Computed values

| crystal | symmetry | functional | volume [Å³ per atom] | measured |
|---|---|---|---|---|
| CdSnGeAsP | P1 | r²SCAN+rVV10 | 23.8 | - |
| Mn3N | P6_322 | r²SCAN | 11.8 | - |
| Ba4GaO | P2_1/m | rev-vdW-DF2 | 39.2 | - |
| Sc5C | R-3m | r²SCAN | 21.7 | - |
| W3Fe3C | Fd-3m | r²SCAN | 12.4 | - |
| Ga7AlSb8 | F-43m | r²SCAN+rVV10 | 28.5 | - |
| Pb2Bi2Te5 | P-3m1 | r²SCAN+rVV10 | 35.2 | - |
| Bi2OF4 | C2/c | r²SCAN | 14.1 | - |
| Pd4InGe | Pnma | r²SCAN | 16.1 | - |
| Sc3Mg2Pd3 | P6_3/mcm | r²SCAN | 18.8 | - |
| Cd5TeS4 | I-4 | HSE06 | 27.2 | - |
| K2Pd3S4 | Fddd | r²SCAN+rVV10 | 22.7 | - |
| Ho2C2Te | C2/m | r²SCAN | 19.5 | - |
| Mg2ZnTe3 | Cc | r²SCAN+rVV10 | 31.6 | - |
| KSrPO4 | Pnma | r²SCAN+rVV10 | 13.8 | volume 14.08 Å³/atom (293 K, diffraction) |
| Mg2Cd2TeSe3 | C2 | HSEsol | 28.4 | - |
| Ca4SeS3 | Pm-3m | HSE06 | 23.9 | - |
| HgSnTeO6 | P-31c | r²SCAN | 13.3 | - |
| Ag5Au4Zn2 | P-1 | r²SCAN | 16.8 | - |
| BaIn2As2 | P2/m | r²SCAN | 30.1 | - |
| Hf3NbC4 | R-3m | r²SCAN | 12.2 | - |
| Li2PdH2 | I4/mmm | r²SCAN | 9.8 | - |
| Th3P4-type La3S4 | - | r²SCAN | 24.0 | volume 23.76 Å³/atom (diffraction) |
| Pb2MgO5 | Cmcm | r²SCAN | 14.6 | - |
| D03 TaW3 | - | r²SCAN | 16.3 | - |
| Sc2GeO5 | C2/c | HSE06 | 12.5 | - |
| Ag2HgSnTe4 | I-4 | r²SCANh | 33.9 | - |
| Tm2Sn2O7 | Fd-3m | r²SCAN | 12.4 | - |
| PaVO5 | Pbcm | r²SCAN+U | 13.5 | - |
| LaAg2Zn3 | P6/mmm | r²SCAN | 19.2 | - |
| In2AsP | P-4m2 | HSE06 | 27.1 | - |
| NbCuAl | Amm2 | r²SCAN | 14.5 | - |